Simulation summary

Ba4Cu3Ge20 (Pm-3n) by HSE06 → a-axis lattice constant 10.716 angstrom; vs observed: a = 10.676 Å (diffraction)
L10 MnPt by vdW-DF-cx → a-axis lattice constant 2.769 angstrom, lattice constant c 3.680 angstrom; vs observed: a = 2.726, c = 3.712 Å (diffraction)
rock-salt HfC (Fm-3m) by r2SCAN0 → a-axis lattice constant 4.639 angstrom; vs observed: a = 4.64 Å (powder, X-ray diffraction)
rock-salt YSb (Fm-3m) by optB86b-vdW → a-axis lattice constant 6.154 angstrom; vs observed: a = 6.165 Å (single crystal, 293 K, single-crystal X-ray diffraction)
NbSe3 (P21/m) by AM05 → a-axis lattice constant 10.662 angstrom, cell parameter along the b axis 3.452 angstrom, lattice constant c 15.871 angstrom, beta 111.66 deg
gamma-CsPbI₃ (No. 62) by PBE → a-axis lattice constant 9.117 angstrom, cell parameter along the b axis 12.649 angstrom, lattice constant c 8.725 angstrom; vs observed: a = 10.434, b = 4.79, c = 17.761 Å (293 K, diffraction, on the paper's own axes)
Heusler Co₂FeGe (No. 225) by vdW-DF2 → a-axis lattice constant 5.889 angstrom; vs observed: a = 5.743 Å
CsLu₇S₁₁ (No. 64) by optB88-vdW → a-axis lattice constant 15.227 angstrom, cell parameter along the b axis 13.367 angstrom, lattice constant c 18.785 angstrom; vs observed: a = 15.228, b = 13.357, c = 18.777 Å (293 K, diffraction, on the paper's own axes)
ilmenite FeTiO₃ (No. 148) by rVV10 → a-axis lattice constant 5.106 angstrom, lattice constant c 14.095 angstrom; vs observed: a = 5.09, c = 14.06 Å (E2_2)
NdB₄ (No. 127) by revPBE+D3 → a-axis lattice constant 7.164 angstrom, lattice constant c 4.080 angstrom; vs observed: a = 7.22, c = 4.103 Å (295 K, powder XRD)
EuB₆ (No. 221) by BLYP → a-axis lattice constant 4.186 angstrom; vs observed: a = 4.179 Å (polycrystal)
TbIG (Tb₃Fe₅O₁₂) by LAK → a-axis lattice constant 12.498 angstrom; vs observed: a = 12.436 Å (garnet, 298 K)
Li₂Pd₃B (No. 212) by B3LYP → a-axis lattice constant 6.863 angstrom; vs observed: a = 6.753 Å
Magnéli phase Ti₄O₇ by vdW-DF2 → a-axis lattice constant 5.709 angstrom, cell parameter along the b axis 7.048 angstrom, lattice constant c 7.251 angstrom, lattice angle α 64.37 deg, beta 71.37 deg, unit-cell parameter γ 75.32 deg; vs observed: a = 5.593 Å (X-ray diffraction, on the paper's own axes)
Pt (No. 225) by vdW-DF3-opt2 → a-axis lattice constant 3.946 angstrom; vs observed: a = 3.923 Å (cubic, 300 K)
beryl (Be₃Al₂Si₆O₁₈) by HSE06+D3 → a-axis lattice constant 9.182 angstrom, lattice constant c 9.157 angstrom; vs observed: a = 9.188, c = 9.189 Å (beryl)
pyrite-type PtSb₂ by r2SCAN → a-axis lattice constant 6.506 angstrom; vs observed: a = 6.44 Å
rock-salt CaO (Fm-3m) by r2SCAN0 → a-axis lattice constant 4.779 angstrom; vs observed: a = 4.811 Å
EuCdGeS₄ (No. 40) by BLYP → a-axis lattice constant 10.603 angstrom, cell parameter along the b axis 10.542 angstrom, lattice constant c 6.626 angstrom
rutile MgF₂ (No. 136) by AM05 → a-axis lattice constant 4.664 angstrom, lattice constant c 3.074 angstrom; vs observed: a = 4.621 Å (tetragonal)
crednerite CuMnO₂ by r2SCAN → a-axis lattice constant 5.588 angstrom, cell parameter along the b axis 2.880 angstrom, lattice constant c 5.892 angstrom, beta 104.00 deg; vs observed: a = 5.592, b = 2.883, c = 5.892 Å (on the paper's own axes)
calcite-type FeCO₃ by r2SCAN+rVV10 → a-axis lattice constant 4.669 angstrom, lattice constant c 15.136 angstrom; vs observed: a = 4.689, c = 15.373 Å (siderite)
LiH (Fm-3m) by HSE06+D3 → a-axis lattice constant 3.849 angstrom; vs observed: a = 4.1 Å
brunogeierite (Fe₂GeO₄) by PBEsol → a-axis lattice constant 8.340 angstrom; vs observed: a = 8.414 Å (295 K, synchrotron X-ray powder diffraction)
RbBa₂P₅O₁₅ (No. 7) by r2SCANh → a-axis lattice constant 8.699 angstrom, cell parameter along the b axis 7.325 angstrom, lattice constant c 13.917 angstrom, beta 128.46 deg
Ba3GeS5 (Pnma) by LDA → a-axis lattice constant 11.710 angstrom, cell parameter along the b axis 9.419 angstrom, lattice constant c 8.399 angstrom; vs observed: a = 12.053, b = 9.55, c = 8.598 Å (296 K, diffraction, on the paper's own axes)
YNiAl₂ (No. 63) by optB86b-vdW → a-axis lattice constant 4.034 angstrom, cell parameter along the b axis 10.222 angstrom, lattice constant c 6.847 angstrom
willemite (Zn₂SiO₄) by vdW-DF2 → a-axis lattice constant 14.284 angstrom, lattice constant c 9.543 angstrom; vs observed: a = 13.96, c = 9.34 Å (willemite)
galena (PbS) by BEEF-vdW → a-axis lattice constant 6.059 angstrom; vs observed: a = 5.92 Å (NaCl type, 298 K)
KAg₂SbS₃ (No. 2) by BEEF-vdW → a-axis lattice constant 6.921 angstrom, cell parameter along the b axis 9.727 angstrom, lattice constant c 11.110 angstrom, lattice angle α 91.05 deg, beta 92.66 deg, unit-cell parameter γ 90.31 deg
zircon LuVO₄ by vdW-DF2 → a-axis lattice constant 7.165 angstrom, lattice constant c 6.386 angstrom; vs observed: a = 7.024, c = 6.232 Å (zircon type)
Pb (Fm-3m) by LDA → a-axis lattice constant 4.882 angstrom; vs observed: a = 4.94 Å (fcc, 293 K)